First-principles data

r²SCAN+U gives LiNiAsO4 in Imma, No. 74 an atomic volume of 9.6 A^3/atom.
HSEsol predicts that Li5Te2Cl in P3m1, No. 156 has an atomic volume of 22.2 A^3/atom.
HSE06 gives α-Sr3(PO4)2 an atomic volume of 12.9 A^3/atom. When it is measured, the volume is 12.69 Å³/atom (diffraction).
r2SCAN gives SrNiO3 in R-3m, No. 166 an atomic volume of 11.3 A^3/atom.
r2SCAN gives ScTiRu2 in Fm-3m, No. 225 an atomic volume of 15.2 A^3/atom.
r2SCAN gives AgBiO2 in P21/m an atomic volume of 17.9 A^3/atom.
r2SCAN predicts that NaGaH3 in P2_1/c, No. 14 has an atomic volume of 13.3 A^3/atom.
r²SCAN+U predicts that RbCoFe3O7 in P3, No. 143 has an atomic volume of 13.2 A^3/atom.